rubidium lead chloride Rb2PbCl6 (Fm-3m), neutral Rb vacancy, 36-atom cell, from the pure elements | WC (remark: doubtful: the cell's symmetry or starting geometry may have kept it from a lower structure) | E_form 5.8 eV
romarchite (SnO), 2D slab, 1 layer | DFT (LDA) | CBM depth below vacuum 2.7 eV; vs lab value: SnO (P4/nmm): electron affinity = 3.8 eV (printed film about 4 nm thick, UPS)
Hf2SSeTe2 (Cm), 2D slab, 1 layer | PET-OMat-S (machine-learned potential) (remark: doubtful: it includes the strain energy of another functional's geometry) | E_f -1.1 eV/atom
face-centered cubic Ag, neutral interstitial N atom, 27-atom cell, from the pure elements | PET-OMAD-S (machine-learned potential) | E_form 3.2 eV
TiSnSi8C10 (Pm) | MACE-MPA-0+D3(BJ) (machine-learned potential) | average volume per atom 11 A^3/atom
AuNiSn intermetallic (I4/mmm), (001) slab, 12.5 Å film | DFT-PBEsol | specific surface energy 0.8 J m-2
(110)-oriented SC16 GaAs surface, 9.7 Å film | DFT-r2SCAN | CBM depth below vacuum 4.2 eV; vs lab value: GaAs (F-43m): electron affinity = 4.07 eV (single crystal, (110) face, photoelectric threshold minus gap)
W3MoS4Te4 (P3m1), Bi at the Te position (site 4 of 4), 25% Bi | rev-vdW-DF2 | calculated HOMO-LUMO gap 0.000 eV
SnSi5C6 (P3m1), neutral Si vacancy (site 2 of 5), 48-atom cell | DFT-HSE06 (remark: doubtful: the moment doesn't fit the electron count, so bands are partly filled on this k-mesh) | calculated widest gap in the density of states around EF 0.329 eV | calculated HOMO-LUMO gap 0.000 eV | total magnetic moment per cell 1.01 μB | largest atomic spin magnetic moment 0.357 μB
hafnium cobalt silicide HfCoSi, slab model of the (110) surface, about 8 Å thick (on the ordered crystal's own axes), with Pt for the outermost Co | DFT-HSE06 (remark: doubtful: this k-mesh is coarse for a metal) | vacuum work function 4.2 eV
NbMoSe2Te2 (P-6m2), Ta substituting for Mo, 1 in 4 | DFT-PBE (remark: doubtful) | mean density of states in a window of roughly ±0.4 eV centred on EF 0.584 states/eV per atom
titanium oxide TiO2 (P3221) | rigid-ion Morse (force field) | average volume per atom 19 A^3/atom; vs lab value: TiO2 (P42/mnm): volume = 10.38 Å³/atom (diffraction)
Fe3Ga intermetallic, slab model of the (111) surface, about 8 Å thick, with Ni for the outermost Fe | r²SCAN+rVV10 | mean density of states in a window of roughly ±0.2 eV centred on EF 0.487 states/eV per atom | spin polarization P close to the Fermi level -26.24 % | largest atomic spin magnetic moment 2.808 μB
Cu4Zn intermetallic (I4/m), (110) slab, 8.2 Å film | DFT-PBE | specific surface energy 1.5 J m-2
rock-salt SnP (Fm-3m) | DFT-PBE | mean density of states in a window of roughly ±0.4 eV centred on EF 0.323 states/eV per atom
indium aluminum nitride InAlN2 (P3m1), neutral Al vacancy, 36-atom cell | WC | calculated widest gap in the density of states around EF 0.581 eV | calculated HOMO-LUMO gap 0.000 eV; vs lab value: Al0.5In0.5N (alloy, wurtzite, P63mc): optical gap = 2.56 eV (film, sputtered on sapphire, degenerate n-type 10^20-10^21 cm-3, Burstein-Moss shifted)